{"formula": "Ca5Si2N6", "sg": "C2/m", "xc": "DD-r2SCANH", "bandgap difference (lowest direct − fundamental, DD-r2SCANH) [eV]": 0.34}
{"formula": "Ca8Pd7ThF48", "sg": "R-3", "xc": "r²SCAN", "volume [Å³ per atom]": 14.7}
{"formula": "MgInAlTe4", "sg": "I-4", "case": "(103) surface", "xc": "r2SCAN+rVV10", "γ_surf [J/m2]": 0.54}
{"formula": "Mg3B2O2", "sg": "R-3m", "xc": "r²SCAN", "compression modulus [GPa]": 158}
{"formula": "Cs3BiO", "sg": "P31", "xc": "r2SCAN+rVV10", "ΔE_f [eV per atom]": -1.00}
{"formula": "In7NaSb7", "sg": "P-3m1", "xc": "r2SCAN+rVV10", "D_calc [g/cc]": 5.47, "energy above the convex hull of competing phases [meV/atom]": 33, "cohesive energy (E_coh) [eV per atom]": 2.82, "density of states at the Fermi level [per eV per atom]": 0.13}
{"formula": "Al2Sr3N4", "sg": "Pnna", "xc": "DD-RSH-CAM with spin-orbit coupling", "theoretical energy gap [eV]": 3.53}
{"formula": "TiZrGeSi3", "sg": "C2", "xc": "PBEsol", "ΔE_f [eV per atom]": -0.60}
{"formula": "CoTa3Ge2C", "sg": "Fd-3m", "xc": "r²SCAN", "compression modulus [GPa]": 227}
{"formula": "Ta2LaO6", "sg": "R32", "xc": "r²SCAN", "ΔE_f [eV per atom]": -3.25}
{"formula": "Ti29S30", "sg": "Cm", "xc": "PBEsol", "Wulff-shape surface energy Σγ_hkl A_hkl/ΣA_hkl [J/m2]": 1.20, "fraction of the Wulff shape covered by the predominant {hkl} family [%]": 51, "particle flatness (Wulff model)": 1.9, "elongation of the equilibrium morphology": 1.18, "sphericity of the equilibrium crystal shape": 0.80, "formation energy E_f of 5 nm NPs [eV per atom]": -1.457}
{"formula": "Sc5As4Te", "sg": "Immm", "xc": "r²SCAN", "net magnetization [μB/atom]": 0.00}
{"formula": "Ta2O5", "sg": "Pnma", "expt.": "Ta2O5 (Pmmm): volume = 12.73 Å³/atom (diffraction)", "xc": "r²SCAN", "volume [Å³ per atom]": 17.8}
{"formula": "Al2BeSiO6", "sg": "Cmce", "xc": "r²SCAN", "modulus of elasticity in shear [GPa]": 150, "Young's modulus [GPa]": 366}
{"formula": "GaCuBPO6", "sg": "Cc", "xc": "HSE06", "net magnetization [μB/atom]": 0.00}
{"formula": "Ag4TeS5", "sg": "I4/m", "xc": "r²SCAN", "D_calc [g/cc]": 6.14, "energy above the convex hull of competing phases [meV/atom]": 55, "cohesive energy (E_coh) [eV per atom]": 2.88, "density of states at the Fermi level [per eV per atom]": 0.42}
{"formula": "Mg2Zr3N5", "sg": "Immm", "xc": "PBEsol", "ΔE_f [eV per atom]": -1.59}
{"formula": "Ga15CrV47BC16", "sg": "Pm", "xc": "r²SCAN", "volume [Å³ per atom]": 11.9}
{"formula": "CsCl-type PdY", "case": "(211) face", "xc": "r²SCAN", "γ_surf [J/m2]": 1.18}
{"formula": "GaIn4Nb2", "sg": "P4/mbm", "xc": "r²SCAN", "volume [Å³ per atom]": 20.7}
{"formula": "Al11KO16F2", "sg": "R-3m", "case": "(0001) face, another cut", "xc": "r²SCAN", "remark": "may be polar", "γ_surf [J/m2]": 0.69}
{"formula": "In9Cd5Ni21Sb7", "sg": "P-6", "xc": "r²SCAN", "ΔE_f [eV per atom]": -0.13}
{"formula": "GaCuGeTe4", "sg": "I-4", "case": "(001) face, slab: large", "xc": "the study of adsorption in HSE06 (starting from r2SCAN+rVV10's structures)", "CO adsorption energy (HSE06) [eV]": -0.01}
{"formula": "Li15NaO8", "sg": "R3m", "xc": "r²SCAN", "theoretical min. direct gap [eV]": 3.18}